[r²SCAN+rVV10] L12 FeNi3 in Pm-3m: volume per atom = 10.8 Å^3/atom; vs measured: volume 11.14 Å³/atom (diffraction)
[PET-OMat-S (machine-learned potential)] intermetallic MnFe₂Pt₄Ni₅ in Pmm2, No. 25, +1.5% [100] uniaxial strain: volume per atom = 12.9 Å^3/atom
[LDA] intermetallic Ni₅CuSn₆ in P3̄m1, No. 164: volume per atom = 16.5 Å^3/atom
[PBEsol] indium gold oxide (InAu₇O₄) in C2/m, No. 12: volume per atom = 18.0 Å^3/atom
[PBE] potassium strontium iron arsenide (KSrFe₄As₄) in C2/m, No. 12, +1% [001] uniaxial strain: volume per atom = 19.2 Å^3/atom
[PBEsol] baddeleyite-type titanium dioxide, (001)-plane biaxial strain: -1.6%: volume per atom = 9.4 Å^3/atom; vs measured: unstrained TiO2 (P21/c): volume 8.68 Å³/atom (diffraction)
[MACE-MPA-0 (machine-learned potential)] tin hafnium titanium oxide (Sn₂HfTiO₆) in I4mm, No. 107: volume per atom = 14.5 Å^3/atom
[PBEsol] cobalt nickel boride (CoNi₃B₂) in Fmm2, No. 42, +1% [001] uniaxial strain: volume per atom = 8.5 Å^3/atom
[LDA] aluminum selenide in P6₁, No. 169, pressurized to 2 GPa: volume per atom = 22.3 Å^3/atom; vs measured: Al2Se3 (Cc) at ambient pressure: volume 24.63 Å³/atom (diffraction)
[PBEsol] Te4Se5 in P1, -1.5% biaxial strain in the (100) plane: volume per atom = 27.2 Å^3/atom
[WC] aluminum gallium arsenide (AlGa₄As₅) in I4̄, No. 82: volume per atom = 23.0 Å^3/atom
[PBE] Sc₂Mn₂N₃Cl₃ in P6̄m2, No. 187: volume per atom = 16.2 Å^3/atom
[rVV10] Ga₂AlBAs₄ in Pmm2, No. 25: volume per atom = 25.1 Å^3/atom
[PET-OMat-S (machine-learned potential)] VSi₅C₆ in P4̄m2, No. 115, pressurized to 7.5 GPa: volume per atom = 10.3 Å^3/atom
[LAK] zinc-blende aluminum antimonide: volume per atom = 30.8 Å^3/atom; vs measured: volume 28.86 Å³/atom (diffraction)
[LDA] PdPtBr4 in Pc: volume per atom = 23.8 Å^3/atom
[MACE-MPA-0 (machine-learned potential)] YNbO4 in Cmmm, at 3 GPa: volume per atom = 13.5 Å^3/atom; vs measured: YNbO4 (C2/c) at ambient pressure: volume 12.22 Å³/atom (diffraction)
[PET-OMat-S (machine-learned potential)] TlAl₂CAs in P4mm, No. 99: volume per atom = 21.0 Å^3/atom
[EAM (force field)] B2 CuZr, (111)-plane biaxial strain: +1.5%: volume per atom = 17.1 Å^3/atom
[PBEsol] niobium telluride (Nb₃Te₄) in P6₃/m, No. 176: volume per atom = 25.2 Å^3/atom; vs measured: volume 25.69 Å³/atom (diffraction)
[PBE] rutile GeO2 in P42/mnm: volume per atom = 9.8 Å^3/atom; vs measured: volume 9.21 Å³/atom (diffraction)
[PBEsol] yellow-phase CsSnI3 in Pnma: volume per atom = 42.8 Å^3/atom; vs measured: volume 43.59 Å³/atom (300 K, diffraction)
[PBEsol] indium scandium oxide (InSc₃O₆) in Cm, No. 8: volume per atom = 12.2 Å^3/atom
[rev-vdW-DF2] cobalt(II) iodide in P3̄m1, No. 164: volume per atom = 26.7 Å^3/atom
[PET-OMat-S+D3(BJ) (machine-learned potential)] stibnite-type bismuth sulfide, (001)-plane biaxial strain: +1.2%: volume per atom = 24.5 Å^3/atom; vs measured: unstrained Bi2S3 (Pnma): volume 24.91 Å³/atom (diffraction)
[PBEsol] neodymium oxybromide in P4/nmm, No. 129 (remark: not the ground state): volume per atom = 19.5 Å^3/atom; vs measured: volume 20.49 Å³/atom (diffraction)
[PBEsol] NaBaZrBiO₆ in F4̄3m, No. 216: volume per atom = 14.4 Å^3/atom
[PET-OMat-S (machine-learned potential)] La2Ru3Fe3Si4 in P2/m: volume per atom = 15.9 Å^3/atom
[PET-OMAD-S (machine-learned potential)] bismuth selenide in Pnma, No. 62, pressurized to 6 GPa: volume per atom = 24.4 Å^3/atom; vs measured: Bi2Se3 (Pnma) at ambient pressure: volume 28.11 Å³/atom (diffraction)
[MACE-MPA-0 (machine-learned potential)] MgCo7O8 in P3m1 (remark: not the ground state): volume per atom = 12.4 Å^3/atom
[CHGNet 0.3.0 (machine-learned potential)] hcp iridium in P6₃/mmc, No. 194: volume per atom = 14.6 Å^3/atom; vs measured: Ir (Fm-3m): volume 14.15 Å³/atom (diffraction)
[PBEsol] PbZrO₂Se in P4/mmm, No. 123, pressurized to 2.5 GPa: volume per atom = 18.2 Å^3/atom